Simulation summary

Crystal	Space group	System	Theory	Remark	Result	observed
Ni2Cu2Al	No. 139	-	LDA	-	mean density of states in a window of roughly ±0.2 eV centred on EF 0.424 states/eV per atom	-
Y3PtZn3Si2	No. 189	-	PET-OMat-S (machine-learned potential)	-	formation energy -0.77 eV atom⁻¹	-
TaZrMo2P4	No. 38	-	PET-OMat-S (machine-learned potential)	-	formation energy -0.82 eV atom⁻¹	-
Heusler MnCo2Si	-	-	r2SCAN-L	-	mean density of states in a window of roughly ±0.2 eV centred on EF 0.305 states/eV per atom; Fermi velocity averaged over the Fermi surface 5.167 10⁵ m/s; spin polarization near EF 99.93 %; largest local spin magnetic moment μ_spin 3.062 μB	ordered moment = 3.57 μB (Heusler, for Mn)
dinickel silicide	No. 189	-	r2SCAN	-	volumetric mass density 7.538 g/cm³; average nearest-neighbor distance 2.327 Å; unit cell dimension a 6.402 Å; c 2.709 Å; average distance from the Ni site to the atoms in its nearest-neighbour shell 2.441 Å	Ni2Si (Pnma): density = 7.405 g/cm³ (X-ray)
SrPdO3	No. 186	-	DD-PBE0	-	calculated band gap 3.66 eV	-
Ta10ZrV	No. 12	-	mBEEF	-	calculated band gap 0.00 eV	-
Mo2In3Sb	No. 42	-	SOGGA11	-	mean density of states in a window of roughly ±0.2 eV centred on EF 0.523 states/eV per atom	-
Ti6Ga2As	No. 189	-	PBEsol	-	lowest zone-center optical phonon frequency (negative if imaginary) 122.4 cm^-1; ρab (phonon-limited, 300 K) 139.5 μΩ cm; phonon-limited resistivity along the c axis at 300 K 21.72 μΩ cm; electron-phonon mass enhancement parameter λ 0.390; electron MFP at 300 K 3.297 nm	-
Hg5Se4Te	No. 160	-	Stillinger-Weber (force field)	-	Hill shear modulus 17.07 GPa; Young's modulus (Voigt–Reuss–Hill average) 45.85 GPa; C11 72.20 GPa; C12 37.07 GPa; C13 35.28 GPa; C33 78.02 GPa	-
InGaSSe	No. 160	-3% (0001) biaxial strain	PBEsol+D3(BJ)+SOC	-	calculated Eg^dir 0.855 eV	-
Nb3AsP2	No. 43	-	LDA	-	formation energy -0.99 eV atom⁻¹	-
AgAlGeO4	No. 82	-	PET-OMAD-S (machine-learned potential)	-	lowest zone-center optical phonon frequency (negative if imaginary) 66.24 cm^-1; average lattice thermal conductivity at 300 K 2.066 W/(m K); lattice thermal conductivity κ⊥ (normal to c) at 300 K 2.146 W/(m K); lattice thermal conductivity in the c direction at 300 K 1.907 W/(m K); direction-averaged lattice contribution to the thermal conductivity at 300 K with every element isotopically pure 2.072 W/(m K)	-
bismuth oxytelluride	No. 139	+0.8% (110) biaxial strain	r2SCAN	-	unit cell dimension a 3.995 Å; c 12.89 Å; volumetric mass density 9.320 g/cm³; average nearest-neighbor distance 2.565 Å; minimum first-shell coordination distance d_min of O 2.345 Å; longest O–X distance (X = first-shell neighbor) 2.345 Å	unstrained Bi2O2Te (tetragonal layered, I4/mmm): a = 3.98, c = 12.7 Å
MoWO6	No. 85	-	r2SCAN	-	volume 13.6 Å³/atom	-
strontium dioxide	No. 71	under an applied pressure of 10 GPa	PET-MAD-S 1.6 (machine-learned potential)	-	volume 13.8 Å³/atom	SrO2 (I4/mmm) at ambient pressure: volume = 13.76 Å³/atom (diffraction)
LaRh2Zn3	No. 191	uniaxial [1-100] strain of +1%	PET-MAD-S 1.6 (machine-learned potential)	-	lowest zone-center optical phonon frequency (negative if imaginary) 85.12 cm^-1	-
Ag2HgSnS3Se	No. 8	uniaxial [010] strain of -2%	PET-MAD-S 1.6 (machine-learned potential)	-	volume 25.3 Å³/atom	-
Sb4GaPAs4	No. 160	at the lattice parameters of In4GaPAs4	PBEsol	-	average nearest-neighbor distance 2.722 Å; avg. NN distance at the Sb site (4 neighbors) 2.787 Å	-
WAlC2	No. 156	-	PET-OMat-S (machine-learned potential)	-	volume 12.8 Å³/atom	-
Zr3MoC2N2	P-6m2	-	r2SCAN+D3(BJ)-ATM	-	volume 11.7 Å³/atom	-
Mg3HgS2Se2	No. 160	-	SevenNet-0 (machine-learned potential)	without LO-TO splitting	highest-frequency Γ mode without LO–TO splitting 338 cm^-1	-
KRb3Tl4S4	No. 156	-	r2SCAN	-	low-frequency dielectric constant 9.6	-
In4Ga3Sb2As5	No. 160	-	PET-OMAD-S (machine-learned potential)	-	formation energy -0.18 eV atom⁻¹	-
FeOsRhGe	No. 216	-	HSE06	-	lowest zone-center optical phonon frequency (negative if imaginary) 179.2 cm^-1	-
Al2Ga2N3P	Cm	-	SCAN+rVV10	-	formation energy -0.82 eV atom⁻¹	-
Co2IrSi3	P4/mmm	-	LAK	doubtful: it includes the strain energy of another functional's geometry	formation energy -0.10 eV atom⁻¹	-
Hf2TaVC4	No. 139	-	HSE06	-	mean density of states in a window of roughly ±0.2 eV centred on EF 0.312 states/eV per atom	-
Sn7Ge	I-42m	-	PET-OMAD-S (machine-learned potential)	-	volume 25.8 Å³/atom	-
HfMoS3Te	P3m1	at 1 GPa	mBEEF	-	mean density of states in a window of roughly ±0.2 eV centred on EF 0.573 states/eV per atom	-
TaNb	No. 227	-	PET-OMat-S (machine-learned potential)	-	volume 18.3 Å³/atom	-
Ti2WNi	Fm-3m	+1.5% uniaxial strain along [001]	HSE06	-	calculated band gap 0.00 eV	-